Computed values

Measurements on LaAlO3 (R-3c) find a thermal conductivity of 9 W/(m K) (295 K). At the HSE06 level, rhombohedral lanthanum aluminium oxide (temperature: 300) shows a lattice thermal conductivity along c at 300 K by the Boltzmann equation in HSE06 of 10.33 W/(m K).
At the r2SCAN level, GaIn₈Ag₃(0 0 1) surface in P422 shows a surface energy of 0.57 J/m².
According to r2SCAN+rVV10, GaInRb₂Te₄ in I4̄2m has a shear modulus of 13 GPa and a Young's modulus of 33 GPa.
According to r2SCAN, for the best-conducting or the mean polarisation, NbMg₃N₃F in Pmmm has an energy of the lowest plasmon for the best-conducting or the mean polarisation of 1.55 eV.
Measurements on MgCl2 (R-3m) find a band gap of 9.2 eV. At the r2SCAN+rVV10 level, alpha-MgCl2 in R-3m shows a calculated band gap of 6.35 eV.
At the r2SCAN level, WZrLi₂N₄ in Pc (remark: without LO-TO splitting) shows a highest zone-center phonon of 907 cm⁻¹.
Measurements on MoB2 (P6/mmm) find a volume of 8.36 Å³/atom (diffraction). At the r2SCAN level, β-molybdenum diboride shows a volume of 9.1 Å³ per atom.
At the r2SCAN+U level, NiZn₃O₄ in Cmc2₁ shows a magnetic moment of 0.00 μB per atom.
At the the bands' velocities (r2SCAN, with PBEsol's spin-orbit correction) level, Sc₂AsTe in R3̄m (spin-orbit: if heavy) shows a plasma energy in r2SCAN, with any correction for spin-orbit coupling of 3.26 eV.
According to r2SCAN, Ni₁₆Ti₆Si₇ in Fm3̄m has a density of 6.94 g/cm³, an energy above competing phases of -72 meV/atom, a cohesive energy of 5.39 eV/atom and a states at Fermi level of 0.58 per eV per atom.
At the r2SCAN+rVV10 level, 15R-zinc monosulfide in R3m shows a magnetic moment of 0.00 μB per atom.
According to r2SCAN+rVV10, WNaO₂N in C2/c has a magnetic moment of 0.00 μB per atom.